TaNbN₂ [Pmm2, #25], ordered, space group Pmm2, 33% unlike pairs
functional: DFT-r2SCAN
calculated E_gap: 0.0 eV

Ga₃AlP₄ [R3m, #160]
functional: PBE+D3(BJ)
calculated E_gap: 1.5 eV

RbBiZr2O6 [P4/mmm]
functional: DFT-PBE
calculated E_gap: 2.0 eV

W₂Se₃Te [P3m1, #156]
functional: vdW-DF-cx
calculated E_gap: 0.9 eV

CrTe₂ [Pa3̄, #205], treated as non-magnetic
functional: HSE03
calculated E_gap: 0.0 eV

w-BN [P63mc], -2.4% uniaxial strain along [11-20], other dimensions held
functional: GLLB-SC
calculated E_gap: 7.5 eV
measured: unstrained BN (phase not stated): band gap 5.9 eV (298 K)

GaAl₂N₃ [P3m1, #156], -3% isotropic strain within the (0001) plane
functional: DFT (LDA)
calculated E_gap: 2.8 eV
measured: GaAl2N3 (alloy, P63mc): band gap 4.87 eV (film, optical transmittance and reflectance)

BaO [P4/nmm], on the lattice of PbO
functional: DFT-HSE06
calculated E_gap: 3.5 eV
measured: unstrained BaO (Fm-3m): band gap 4.2 eV (single crystal)

ScGaN2 [R-3m], on the lattice of ScInN2
functional: GW (G₀W₀@PBE)
calculated E_gap: 2.2 eV

TaV₂CN₂ [Amm2, #38], -2.4% isotropic strain within the (001) plane
functional: DFT (LDA)
calculated E_gap: 0.0 eV

TaRu₂Ag [Fm3̄m, #225]
functional: LDA+SOC
calculated E_gap: 0.0 eV

ZnSiO₃ [Ibam, #72], under uniaxial strain of +0.5% in the [010] direction
functional: DFT-PBEsol
calculated E_gap: 3.4 eV